Compound  Symmetry  Case  experiment  Method  Remark  Top optical phonon [cm⁻¹]
CSi3  R-3m  -  -  LDA  doubtful: differences from other cells or methods may come from unequal k-meshes, smearings or other settings; without LO-TO splitting  666
WMoS2Se2  P3m1  +2% (0001) biaxial strain  -  r2SCAN+rVV10  without LO-TO splitting  433
Ga2PAs  P3m1  strained +4.5% in shear between [11-20] and [1-100]  -  r2SCAN  without LO-TO splitting  357
β-quartz silica  -  ε_[0001] = -0.5%, uniaxial  unstrained SiO2 (P42/mnm): highest zone-centre phonon 966.2 cm⁻¹ (Raman)  vdW-DF2  without LO-TO splitting  1124